DFT results

formula; space group; system; functional; remark; calculated band gap [eV]; measured
orthorhombic Fe2Pt2PdNi3; Pmm2; -; vdW-DF-cx; -; 0.00; -
WMoSe4; P-6m2; -1% biaxial strain in the (0001) plane; HSE06@PBE; -; 1.35; Mo0.5W0.5Se2 (monolayer, P63/mmc): optical gap 1.57 eV (monolayer, 300 K, photoluminescence)
trigonal ordered MoSe1.5Te0.5; P3m1; -; HSE06; -; 1.06; MoSe1.5Te0.5 (alloy, P63/mmc): optical gap 1.42 eV (1 layer, photoluminescence peak)
trigonal ordered Ga0.5Al0.5As0.5Sb0.5; P3m1; -; PBE0; doubtful: the run may have ended in a false, metastable or unconverged electronic or spin state; 0.59; -